tin (Sn) (No. 74), (100) surface, 8.6 Å film by GGA-PBEsol -> work function 4.13 eV [measured: Sn (I41/amd): work function = 4.4 eV ((100) face)]
(10-10)-oriented CoNi2Al3 surface (No. 164), 14.0 Å film by GGA-PBE -> work function 4.40 eV
(110)-oriented OsCoSb4 surface (No. 10), 5.6 Å film by GGA-PBE -> work function 4.02 eV
(10-10)-oriented NiAs-type BiNi surface (No. 194), 14.2 Å film by GGA-PBEsol -> work function 4.22 eV
HfTaSSe3 (No. 8), nanosheet, 2 layers by PBE+D3(BJ) (remark: doubtful) -> work function 4.95 eV
gold monosulfide (AuS) (No. 186), (10-10) surface, 6.6 Å film by DFT-LDA -> work function 6.04 eV
PtNiGeSi (Pmn21), (100) surface, 3.5 Å film by GGA-PBEsol -> work function 4.86 eV
(11-20)-oriented Si2CGe surface (No. 160), 5.0 Å film by DFT-LDA -> work function 4.94 eV
tungsten carbide (WC) (No. 194), (10-10) surface, 7.6 Å film by GGA-PBEsol -> work function 4.68 eV [measured: WC (P-6m2): work function = 3.7 eV]
L10 TiGa (P4/mmm), (110) surface, 9.8 Å film by SCAN -> work function 4.12 eV
SnMoS4 (Pmmn), sheet, 2 layers by DFT-LDA -> work function 6.13 eV
(001)-oriented Pd4Se surface (No. 114), 8.5 Å film by r2SCAN meta-GGA -> work function 4.75 eV
(110)-oriented Li3Au surface (No. 225), 8.8 Å film by GGA-PBE -> work function 3.16 eV
D019 Ti3Sn (P63/mmc), (0001) surface, 9.4 Å film by GGA-PBE -> work function 4.31 eV
(100)-oriented collapsed tetragonal Ca122 surface (No. 139), 3.9 Å film by optB88-vdW (remark: doubtful) -> work function 4.49 eV [measured: CaFe2As2 (122-type iron arsenide, I4/mmm): work function = 2.7 eV ((001) face, photoemission spectroscopy)]
RuCoNi (P21/m), (010) surface, 6.4 Å film by GGA-PBEsol -> work function 4.63 eV
(11-20)-oriented RuPt surface (No. 187), 9.6 Å film by r2SCAN+rVV10 -> work function 4.98 eV
(110)-oriented TiTaGe2Si2 surface (No. 22), 4.2 Å film by GGA-PBEsol -> work function 4.52 eV
tungsten disilicide (WSi2), (110)-oriented film, about 11 Å thick, with Ta for the outermost W by GGA-PBEsol -> work function 3.87 eV
RuAsN (Pmn21), (100) surface, 8.5 Å film by LDA+SOC -> work function 4.70 eV
RuCoAl4 (R-3m), (11-20) surface, 6.1 Å film by GGA-PBEsol -> work function 4.50 eV
(11-20)-oriented AuCuSn2 surface (No. 164), 6.3 Å film by GGA-PBEsol -> work function 4.43 eV
ZrB12 (Fm-3m), (001) surface, 3.7 Å film by GGA-PBEsol -> work function 5.98 eV
PdTe2 (Pa-3), (111) surface, 11.4 Å film by GGA-PBEsol -> work function 5.02 eV
vanadium monoboride (VB), (001)-oriented film, about 9 Å thick, with Ta for the outermost V by GGA-PBE -> work function 3.78 eV
Ca2AgGe (Amm2), (010) surface, 7.7 Å film by GGA-PBEsol -> work function 3.02 eV
BiSbSTe2, As substituting for Te (next to 3 Sb) in a sheet, 12.5% As by GGA-PBE (remark: doubtful: the k-mesh, or the interpolation on it, may be too coarse) -> work function 4.76 eV
vanadium dioxide (VO2), (100)-oriented film, about 9 Å thick, with S for the outermost O by AM05 -> work function 5.75 eV
(100)-oriented SnSi2CGe2 surface (No. 119), 3.7 Å film by GGA-PBE (remark: doubtful) -> work function 4.08 eV
(11-20)-oriented ScCu2N2I surface (No. 187), 6.5 Å film by r2SCAN meta-GGA -> work function 4.67 eV
(111)-oriented Co3Mn surface (No. 221), 5.9 Å film by GGA-PBE (remark: doubtful) -> work function 4.83 eV
(010)-oriented IrNiSi2 surface (No. 26), 6.0 Å film by GGA-PBE -> work function 4.81 eV